First-principles data

4H-stannic sulfide
functional: LAK
theoretical bandgap: 1.7 eV
measured: band gap 2.22 eV (4-layer polytype, optical absorption)

AgCu2Sb [F-43m, cubic], pressurized to 6 GPa
functional: LDA
mean atomic volume: 15 A^3/atom

InAl2As3 [P3m1, trigonal]
functional: PET-OMat-S (machine-learned potential)
mean atomic volume: 25 A^3/atom

Ba3Al2TiO8 [Cm, monoclinic]
functional: r2SCAN
theoretical bandgap: 2.8 eV

TiZr2NbSi4 [Pmm2]
functional: LAK
mean density of states in a window of roughly ±0.2 eV centred on E_F: 0.497 states/eV per atom

HgMnTe2 [P-4m2, tetragonal], +1.5% (001) biaxial strain
functional: HSE03
largest atomic spin magnetic moment: 4.428 μ_B

KNa2Cl3 [Immm], +2% uniaxial strain along [100]
functional: PET-OMAD-S (machine-learned potential)
E_strain: 0.869 meV atom⁻¹
uniaxial stress (tension positive): 0.558 GPa

Ni3Ag3Al2 [Pmm2, orthorhombic], -2% (001) biaxial strain
functional: EAM (force field)
E_strain: 5.481 meV atom⁻¹
average in-plane stress (σ_xx + σ_yy)/2 (tensile > 0): -2.931 GPa

hexagonal PrH3O3
functional: PBE
mean atomic volume: 10 A^3/atom

beta-gallium monoselenide [P63/mmc, hexagonal], -2.4% (0001) biaxial strain
functional: PBEsol+D3(BJ)
hole effective mass (harmonic mean over directions): 0.259 m_0
measured: unstrained GaSe (hexagonal, P63/mmc): hole mass 0.8 m_e (in the basal plane)

Sc3InO4Se2 [Amm2, orthorhombic]
functional: PBEsol
theoretical bandgap: 0.0 eV

ZrO2 (zirconium(IV) oxide) [P42/nmc, tetragonal]
functional: PBE+U
theoretical minimum direct energy gap: 4.171 eV
measured: ZrO2 (tetragonal, P42/nmc): smallest direct gap 5.87 eV (film, nanostructure, 5 nm layers in Al2O3 nanolaminate, Al2O3 absorption subtracted, optical transmission and reflection)

TlAuNP [R3m], at 3 GPa
functional: PBE
mean atomic volume: 20 A^3/atom

2H-SiC [P63mc]
functional: PET-OMat-S+D3(BJ) (machine-learned potential)
mean atomic volume: 10 A^3/atom
measured: volume 10.34 Å³/atom (diffraction)

Mg2CdZn3O6 [Pmmm, orthorhombic], +1.6% (001) biaxial strain
functional: r2SCAN
maximum first-shell bond length around oxygen: 2.304 Å
ε_⊥ (normal to the (001) plane): -1.110 %

ZrTiPb2 [Pmma, orthorhombic], under uniaxial strain of +2% in the [100] direction
functional: LDA
mean density of states in a window of roughly ±0.2 eV centred on E_F: 0.551 states/eV per atom
E_strain: 1.938 meV atom⁻¹
uniaxial stress (tension positive): 1.438 GPa

Ta2Mo3Co3 [Amm2, orthorhombic], pressurized to 6 GPa
functional: LDA
theoretical bandgap: 0.0 eV

TiSnS4 [Imma]
functional: PBE
heat of formation: -0.8 eV atom⁻¹

CdZnSeS [Pmm2], -2% biaxial strain in the (001) plane
functional: r2SCAN
theoretical bandgap: 1.4 eV
measured: Cd0.5Zn0.5S0.5Se0.5 (wurtzite, P63mc): band gap 2.43 eV (film, 300 K, optical transmission)

YLuSe2F2 [R-3m, rhombohedral], -1.6% (0001) biaxial strain
functional: r2SCAN+D3(BJ)
average electron effective mass: 0.49 m_0

hcp copper [P63/mmc, hexagonal]
functional: GFN1-xTB (tight binding)
lowest Γ-point phonon frequency excluding acoustic modes (imaginary reported as negative): 63.91 cm⁻¹

Ag3Au3Sn2 [R-3m, rhombohedral]
functional: LDA
mean density of states in a window of roughly ±0.2 eV centred on E_F: 0.251 states/eV per atom

TiTlAlAs2 [P-4m2, tetragonal]
functional: PBEsol
mean atomic volume: 25 A^3/atom

ZrCrNi2B2 [P-62m]
functional: PBE
mean atomic volume: 11 A^3/atom

Sn5C3Ge2 [Imm2, orthorhombic]
functional: r2SCAN
mean atomic volume: 20 A^3/atom

WMoS4 [P-6m2, hexagonal], under uniaxial strain of +1.2% in the [0001] direction
functional: GFN1-xTB (tight binding)
remark: doubtful: it relaxed to a cell whose proportions differ from the given one's by over 8%
mean atomic volume: 17 A^3/atom

B1 indium mononitride
functional: rev-vdW-DF2
mean atomic volume: 13 A^3/atom
measured: InN (P63mc): volume 15.39 Å³/atom (diffraction)

Zr3TiO8 [I-42m, tetragonal], -2% (110) biaxial strain
functional: rigid-ion Morse (force field)
mean atomic volume: 11 A^3/atom

trigonal BaSi2 [P-3m1], at 2 GPa
functional: PBEsol
unit-cell parameter a: 4.016 Å
c lattice constant: 5.117 Å
ρ: 4.496 g/cm^3
mean nearest-neighbour distance: 2.674 Å
shortest Ba nearest-neighbour distance: 3.251 Å
maximum first-shell bond length around barium: 3.251 Å
measured: BaSi2 (P-3m1) at ambient pressure: a = 4.047, c = 5.33 Å (experimental value quoted from Evers); BaSi2 (high-pressure form, EuGe2 type, P-3m1): density 4.26 g/cm³

RhPtAl2 [P4/mmm, tetragonal], -0.75% (001) biaxial strain
functional: PBE
theoretical bandgap: 0.0 eV

CuIn [P-6m2, hexagonal], with the lattice vectors of AgIn
functional: r2SCAN
mean nearest-neighbour distance: 2.965 Å
avg. NN distance at the Cu site (12 neighbors): 3.083 Å

InZnSiN3 [Cc, monoclinic], (001)-plane biaxial strain: +2.4%, cell clamped out of plane
functional: HSE06@PBE
theoretical minimum direct energy gap: 2.953 eV